Mg2CaSrO8 (P-1) by PBE (remark: doubtful: it includes the strain energy of another functional's geometry) => E_mix (ref. CaMgO4 and SrMgO4, both P21/c) 2.353 meV/atom
SnZrSe4 (P2/m), ultrathin sheet, 2 layers thick by PBE+D3(BJ) => average nearest-neighbor distance 2.694 Å, thickness t measured between outermost atomic centres 9.312 Å, average interlayer distance d 6.099 Å
Ti3O5(001) (Cmcm), 5.0 Å thick by r2SCAN => net magnetic moment μ 0.0 μB per atom
In3P2As(11-20) (P3m1), 6.3 Å thick by LDA => ionisation energy 5.3 eV
HgCd2Mg2Se5 (C2) by PET-OMat-S+D3(BJ) (machine-learned potential) => K_0 49 GPa
ordered Ge0.5Si3.5C (Cm) by PBE => formation energy per atom 0.2 eV atom⁻¹
PtAuSn6Ge2 (P1) by PBEsol (remark: doubtful) => density of states N(E) averaged over approximately E_F ± 0.4 eV 0.399 states/eV per atom
alpha-quartz GeO2 by PBE => volume 14 Å³ per atom [observed: volume = 13.53 Å³/atom (diffraction)]
HgCd2SeTe2 (Imm2) by PET-MAD-S 1.6+D3(BJ) (machine-learned potential) => K_0 43 GPa
B1 PbSe(001), 12.4 Å thick by WC => ionisation energy 4.6 eV
wurtzite InN(10-10) (P63mc), 12.4 Å thick by rev-vdW-DF2 => ionisation energy 5.4 eV
Au (Fm-3m), (001) surface, 4.1 Å film by PET-OMAD-S (machine-learned potential) => surface formation energy 1.2 J/m^2 [observed: Au (Fm-3m): mean surface energy = 1.35 J/m² (solid-vapor interface)]